Simulation summary

[PET-MAD-S 1.6 (machine-learned potential)] LiIn (R-3m): formation energy = -0.25 eV per atom
[PBEsol] γ-CuBr (F-43m): lattice constant a = 5.589 Å, density = 5.458 g/cm³, mean distance to the nearest neighbour = 2.420 Å, shortest distance from Cu to its first shell of neighbours = 2.420 Å, longest distance from Cu to its first shell of neighbours = 2.420 Å; vs expt.: a = 5.68 Å (cubic), density 5.05 g/cm³
[PBEsol] BaLiAgGeSe4 (I-4, no. 82), +3% uniaxial deformation along [001]: lowest optical phonon at the zone centre (negative if imaginary) = 38.34 cm⁻¹
[r2SCAN+rVV10] Hf2ZrGeO8 (C2/m, no. 12) (remark: doubtful: it includes the strain energy of another functional's geometry): formation energy = -3.19 eV per atom
[HSE06@PBE] RbKSn2O3 (R-3m), +1% biaxial strain in the (0001) plane: calculated band gap = 1.67 eV
[PET-MAD-S 1.6 (machine-learned potential)] V2F (Fmmm), on the lattice of Ta2F: lowest optical phonon at the zone centre (negative if imaginary) = 127.8 cm⁻¹
[PBE] TiSTe, 2D slab, uniaxial strain ε_xx = +3%, x ∥ shortest lattice vector (remark: doubtful): density of states within about 0.2 eV of the Fermi level = 0.317 states/eV per atom
[SevenNet-l3i5 (machine-learned potential)] body-centered tetragonal In: elastic constant C11 = 33.00 GPa, elastic constant C12 = 32.29 GPa, elastic constant C13 = 32.65 GPa, elastic constant C33 = 37.80 GPa, elastic constant C44 = -1.01 GPa; vs expt.: C11 44.5 GPa (single crystal, 293 K), C12 40 GPa (single crystal), C13 40.5 GPa (single crystal, 293 K), C33 45.15 GPa (tetragonal, single crystal, 300 K, adiabatic), C44 6.6 GPa (tetragonal)
[rVV10] SnTe (Pnma, no. 62): shear modulus (Hill average) = 11.24 GPa, Young's modulus (Hill average) = 29.14 GPa, Poisson's ratio (Hill average) = 0.296; vs expt.: SnTe (Fm-3m): shear modulus 20.8 GPa (isotropic average of measured elastic constants), Young's modulus 51.2 GPa (ultrasonic pulse echo), Poisson's ratio 0.267 (isotropic average of measured elastic constants)
[PBEsol] Nb3WO8 (P2/m, no. 10), -2% uniaxial deformation along [010] (remark: doubtful): energy relative to the unstrained cell = 4.378 meV/atom
[PBEsol] Na2BiVO6 (R3): electron effective mass = 0.86 electron masses
[PBE] ordered Zn0.5Hg0.5S (P3m1, no. 156) (remark: doubtful: it includes the strain energy of another functional's geometry): formation energy = -0.45 eV per atom
[PBE+D3(BJ)] MoVS2Se2 (P3m1, no. 156) (remark: doubtful: the average over energy may be far from the value at the Fermi level itself, and can even change the other way): density of states within about 0.2 eV of the Fermi level = 0.287 states/eV per atom, spin polarisation near the Fermi level = -38.41 %
[TPSS] CuPt-ordered InAlP2 (R3m), -4.5% biaxial strain in the (0001) plane: calculated smallest direct gap = 1.375 eV; vs expt.: Al0.5In0.5P (alloy, F-43m): smallest direct gap 2.69 eV (film, 5 K)
[PBEsol] MnRuPd2 (Pmmm, no. 47) (remark: not the ground state): magnetic moment = 0.90 μB per atom
[PBEsol] ordered MoTe1.5S0.5, 2D slab (remark: without LO-TO splitting): highest zone-center phonon = 379 cm⁻¹